Within derived from a search for surface states (r2SCAN), MoIn2O6 [P42/mnm, No. 136] (remark: may differ on a face or cut of like energy) is found to have a share of the crystal's semilocal gap that the face keeps of 76 %. W23TcN48 [C222] was studied in r2SCAN, where its magnetic moment equals 0.00 μB per atom. Within r2SCAN, CuO [F-43m] is found to have a density of 5.88 g/cm³, a cohesive energy of 3.91 eV/atom and a states at Fermi level of 0.837 per eV per atom. As measured, CuO (C2/c) has a cohesive energy of 744.8 kJ/mol (standard enthalpy of atomisation at 298 K). As measured, CuO (monoclinic, C2/c) has a density of 6.4 g/cm³ (298 K). Sc5SbTe5 [Cm, No. 8] was studied in r2SCAN, where its formation energy equals -1.38 eV per atom. Within r2SCAN, Ga3Co4Mn [Pmmm, No. 47] is found to have a largest atomic moment of 3.34 μB, a magnetisation of 0.63 T, a size of the spin polarisation at Fermi level of 46 % and a lead of parallel spins over the best other order of 9 meV per magnetic atom. Within r2SCAN, V6Si5 [Ibam] is found to have a largest atomic moment of 0.90 μB, a magnetisation of 0.11 T, a size of the spin polarisation at Fermi level of 16 % and a lead of parallel spins over the best other order of 10 meV per magnetic atom. HfCdTlF7 [Cmcm, No. 63] was studied in a fit to the RPA's screening (on r2SCAN's bands), where its inverse range of the screening equals 1.35 Å⁻¹. Rb2O2 [Immm, No. 71] was studied in r2SCAN, where its volume equals 22.2 Å³ per atom. Within r2SCAN, a (001)-oriented surface of Al5CoMn [P4/mmm, No. 123] (slab: large) is found to have an adsorption energy of Cl by r2SCAN of -1.86 eV. A neutral Te vacancy in BiSb2Te3 [P-3m1] was studied in r2SCAN+rVV10, where its change of the net moment by a vacancy equals 0.00 μB. The dilute limit of Mn doping in ordered W0.5Mo0.5 [Fd-3m, No. 227] was studied in r2SCAN, where its heat of solution of Mn equals 0.41 eV, its heat of solution of Mn at saturation equals 0.41 eV and its change of volume by one atom of Mn equals -1.9 Å³. Within r2SCAN+rVV10, Pt3Sb4Te2 [P31m] is found to have a bulk modulus of 62 GPa. Within PBE0, Sn7Ti8CuF48 [I4/mmm, No. 139] is found to have a computed band gap of 3.11 eV. Within r2SCAN, a (02-3)-oriented surface of Zr7BiSr8O24 [P-1, No. 2] (remark: perhaps lowered by a distortion) is found to have a surface energy of 1.13 J/m². cubic perovskite SrSiO3 was studied in r2SCAN+rVV10, where its shear modulus equals 168 GPa and its Young's modulus equals 407 GPa. Within r2SCAN, interstitial F (F_i) in ordered In0.5Al0.5O [R-3m, No. 166] (remark: with one O atom pushed out of its site, may include the filling of a band, with the framework broken) is found to have a binding energy of one added F atom of 1.20 eV. Within r2SCANh, NiY2BaO5 [Immm, No. 71] is found to have a computed least direct gap of 3.34 eV, a density of 6.17 g/cm³ and an energy above competing phases of 8 meV/atom. As measured, it has a band gap of 2.3 eV (photoemission and inverse photoemission). ErCuGe [P63mc] was studied in r2SCAN, where its shear modulus equals 64 GPa and its Young's modulus equals 158 GPa. The (100) surface of CrSi [P213] was studied in BEEF-vdW, on RPBE's structures, where its adsorption energy of H by BEEF-vdW equals -0.21 eV, its adsorption energy of CO by BEEF-vdW equals -1.35 eV and its adsorption energy of H less that of CO by BEEF-vdW equals 1.14 eV. ScCuSe2 [C2/m, No. 12] was studied in r2SCAN, where its formation energy equals -1.29 eV per atom. ZrTi2Ge [Cmcm] was studied in r2SCAN+rVV10, where its magnetic moment equals 0.00 μB per atom. Within r2SCAN, In4CuNa [Cmcm, No. 63] is found to have a computed band gap of 0.00 eV. Ca2K3F7 [I4/mmm, No. 139] was studied in TDDFT on the F centre (PBE0, in an embedded cluster), where its mean energy of the F centre's absorption band by TDDFT equals 2.98 eV, its photon energy of the lowest part of the F centre's band by TDDFT equals 2.74 eV and its splitting of the F centre's band by TDDFT equals 0.73 eV. Within r2SCAN+U, W16ZnSr7O48 [Cm, No. 8] is found to have a density of 7.41 g/cm³ and an energy above competing phases of 90 meV/atom. Within RPBE, the (10-10) surface of theta-TaN [P-6m2] is found to have an adsorption energy of H by RPBE of -1.101 eV. A neutral Ti vacancy defect (v_Ti) in Cr2Ti4Ge5 [Ibam, No. 72] was studied in PBEsol, where its change of the net moment by a vacancy equals 0.00 μB. Within r2SCANh, NiAsO4 [I41md, No. 109] is found to have a volume of 9.2 Å³ per atom. Within HSE06, In5CuTe8 [C2, No. 5] is found to have a volume of 35.0 Å³ per atom. Within r2SCAN+rVV10, RuZn7Hg24Se32 [Fmm2, No. 42] is found to have a magnetic moment of 0.00 μB per atom. Within r2SCAN, Ga2Mg2O5 [R3m, No. 160] is found to have a density of 4.54 g/cm³, an energy above competing phases of 130 meV/atom and a cohesive energy of 4.96 eV/atom. Within r2SCAN+rVV10, interstitial Ag (Ag_i) in ordered Hg0.4Cd0.4Zn0.2Te [I-4m2, No. 119] is found to have a volume that one added Ag atom takes up of 19.8 Å³ and a change of the cell's net moment with one Ag atom added of 0.00 μB. A Sb substitutional on S (Sb_S) in orthorhombic GeS was studied in the study of a defect (r2SCAN+rVV10, against HSE06's band edges), where its defect's formation energy in mid-gap, under the growth that favours it equals 1.06 eV.